Task: estimate the hybrid DFT (HSE06) result for BaNa2GeSSe3 in P1.
Answer: calculated band gap Eg 2.80 eV

Q: What does vdW-DF3-opt1 give for CBrN in Pmmn (on the lattice of CIN)?
A: The calculated band gap Eg is 4.75 eV.

Q: What does rSCAN give for Sc2VAsO8 in I-4 (+2% [001] uniaxial strain)?
A: The calculated band gap Eg is 3.01 eV.

Q: What does PBEsol+DMFT give for ZnFeO2 in Pmmm?
A: The calculated band gap Eg is 1.31 eV.

Task: estimate the DD-r2SCANH result for orthorhombic cadmium titanium oxide in Pnma.
Answer: calculated band gap Eg 3.97 eV
In the lab, it shows a band gap of 2.8 eV (powder, diffuse reflectance).

Q: What does evGW0@r2SCAN give for lakargiite (calcium zirconium oxide) (at 8 GPa)?
A: The calculated band gap Eg is 6.19 eV.

Task: estimate the SCAN0 result for La3AsS3 in P21/m (-0.8% uniaxial strain along [001]).
Answer: calculated band gap Eg 1.68 eV

Q: What does TPSS give for Sr2Au6Ge in Fm-3m (lattice fixed to that of Sr2Au6Sn)?
A: The calculated band gap Eg is 0.00 eV.